Simulation summary

Q: What does r2SCAN meta-GGA give for F_O (next to 1 W) in WO3 (P-42_1m) (with 8.33% fluorine) (remark: doubtful)?
A: The theoretical maximum bandgap in the neighbourhood of the Fermi energy is 1.123 eV and the theoretical occupied-unoccupied gap is 0.000 eV.
As measured, WO3 (P21/c) has a band gap of 2.7 eV (n-type).

Task: estimate the PBE+D3(BJ) result for WMoSe4 (P-6m2) (with +3% equibiaxial strain applied parallel to (0001)).
Answer: a 3.378 angstrom and unit-cell parameter c 12.62 angstrom

Q: What does rev-vdW-DF2 give for a neutral Mo-on-W antisite in WMoS4 (P-3m1) (48-atom cell)?
A: The theoretical maximum bandgap in the neighbourhood of the Fermi energy is 0.752 eV and the theoretical occupied-unoccupied gap is 0.752 eV.
When undoped WMoS4 (alloy, P63/mmc) is measured, the band gap is 1.4 eV (photoluminescence at ambient conditions).

Task: estimate the r2SCAN meta-GGA result for YInScAlN4 (Cm).
Answer: average electron effective mass 0.27 m₀

Q: What does HSE06@PBE give for a two-dimensional crystal of InSbSe3 (R3m) (layer count 1)?
A: The theoretical lowest direct bandgap is 1.714 eV.
Experimentally, bulk InSbSe3 (Pnma) has a band gap of 0.92 eV (optical measurement).

Q: What does RPBE give for the (11-20) surface of Hg4ZnSe5 (R3m) (8.5 Å film)?
A: The EA is 4.05 eV.

Q: What does DFT (PBE) give for the (100) face of TaNbP2 (Imm2) (6.6-Å-thick slab) (remark: doubtful: it includes the strain energy of another functional's geometry)?
A: The specific surface energy is 2.72 J/m^2.

Task: estimate the DFT (PBE) result for the (11-20) face of β-NaS (11.3-Å-thick slab).
Answer: theoretical lowest direct bandgap 1.245 eV